PBE run on Sn3ReS6Se2 in P3m1 (remark: doubtful: it includes the strain energy of another functional's geometry) finished: heat of formation = -0.01 eV per atom
PBE run on YInN2 in P4/mmm, +2% uniaxial strain along [110] finished: cell volume per atom = 14.1 Å³ per atom
CHGNet 0.3.0+D3(BJ) (machine-learned potential) run on RbKMnF4 in I4mm finished: lowest optical phonon frequency at Γ (imaginary shown as negative) = 69.40 cm-1
r2SCAN run on Ti3TaNb4Ru8 in P4mm, under 8 GPa finished: unit-cell parameter a = 3.029 Å, c = 25.83 Å, ρ = 10.54 g/cm³, mean nearest-neighbour distance = 2.650 Å, minimum first-shell distance around Ru = 2.589 Å, longest Ru–neighbour distance in the first coordination sphere = 3.344 Å
PBE run on BiAsSe2Te in R3m finished: harmonic mean of the directional hole effective masses = 0.161 m0
PBE run on Ba2SbTaO6 in P4/mmm finished: heat of formation = -2.42 eV per atom
HSE06@PBE run on SnBiInTe4, sheet finished: theoretical direct band gap = 1.009 eV
SevenNet-l3i5 (machine-learned potential) run on HfTi2N3 in P-3m1 finished: lowest optical phonon frequency at Γ (imaginary shown as negative) = 123.9 cm-1
PBE run on TiO2(B) in C2/m, +1.2% uniaxial strain along [001] finished: cell volume per atom = 12.3 Å³ per atom [lab value: unstrained TiO2 (P42/mnm): volume = 10.39 Å³/atom (300 K, diffraction)]
PBEsol run on ordered Mg0.75Zn0.25S in C2/m, under biaxial strain of +1.2% in the (010) plane finished: harmonic mean of the directional hole effective masses = 0.669 m0, strain energy per atom = 2.433 meV per atom, mean in-plane stress (negative in compression) = 1.985 GPa
PBEsol run on ordered Zr0.5Ti0.5O2 in Pmn21, under biaxial strain of +2% in the (001) plane finished: CBM effective mass = 0.92 m0
MACE-MPA-0 (machine-learned potential) run on AlNO4 in P3121 finished: heat of formation = -1.11 eV per atom
PBE run on CuMnSeTe in R3m (remark: not the ground state) finished: average DOS within approximately ±0.2 eV of the Fermi level = 0.248 states/eV per atom, Fermi velocity averaged over the Fermi surface = 7.348 10⁵ m/s, electron spin polarization in an energy window around E_F = 79.47 %, highest spin magnetic moment among all atomic sites = 3.920 μB
r2SCAN+D3(BJ) run on TiMoS4 in P-6m2, +3% biaxial strain in the (0001) plane, other dimensions held (remark: doubtful) finished: average DOS within approximately ±0.2 eV of the Fermi level = 0.189 states/eV per atom
PBE+D3(BJ) run on Cu3PBi in Pmm2 finished: average DOS within approximately ±0.2 eV of the Fermi level = 0.356 states/eV per atom
MACE-MPA-0 (machine-learned potential) run on TiWN2 in P-6m2, under 7.5 GPa finished: cell volume per atom = 9.4 Å³ per atom
PET-OMat-S (machine-learned potential) run on Na2SnWO6 in R-3 finished: shear modulus (VRH average) = 63.59 GPa, polycrystalline Young's modulus (Hill) = 165.2 GPa, Hill-averaged Poisson ratio = 0.299, longitudinal sound velocity v_l (polycrystalline) = 6.049 km s⁻¹, isotropic aggregate V_S = 3.241 km s⁻¹, Debye characteristic temperature from elastic data = 468.2 K
SevenNet-l3i5 (machine-learned potential) run on hcp Cd in P63/mmc finished: shear modulus (VRH average) = 4.58 GPa, polycrystalline Young's modulus (Hill) = 13.10 GPa, elastic constant C11 = 61.58 GPa, elastic constant C12 = 43.90 GPa, elastic constant C13 = 27.62 GPa, elastic constant C33 = 24.31 GPa [lab value: shear modulus = 24.1 GPa, Young's modulus = 63 GPa (hcp, 293 K), C11 = 115 GPa (hexagonal, single crystal, 298 K, adiabatic), C12 = 39.5 GPa (hcp, single crystal, 300 K, adiabatic), C13 = 40.1 GPa (hcp, single crystal, 298 K), C33 = 51 GPa (hcp, single crystal)]
PBE run on MgSe (magnesium selenide) in P63mc, [11-20], [1-100] shear strain component = +1.2% finished: strain energy per atom = 0.205 meV per atom, shear stress τ = 0.207 GPa
PBEsol run on ordered Hf0.25Ti0.75O2 in Cm, (010) biaxial strain, ε_∥ = +2.4%, ε_⊥ = 0 finished: harmonic mean of the directional hole effective masses = 3.349 m0, mean in-plane stress (negative in compression) = 9.105 GPa
PBE run on Cu3Au-type Pt3In finished: cell volume per atom = 16.7 Å³ per atom [lab value: volume = 15.86 Å³/atom (diffraction)]
PBEsol run on ordered Ga0.5Al0.5P in R3m, under biaxial strain of -3% in the (0001) plane finished: cell volume per atom = 19.9 Å³ per atom
PBEsol run on ordered Sn0.5Ge0.25Si0.25 in P-4m2 finished: bulk modulus B_0 = 57 GPa
PBEsol run on CuZnAs in F-43m finished: average DOS within approximately ±0.2 eV of the Fermi level = 0.117 states/eV per atom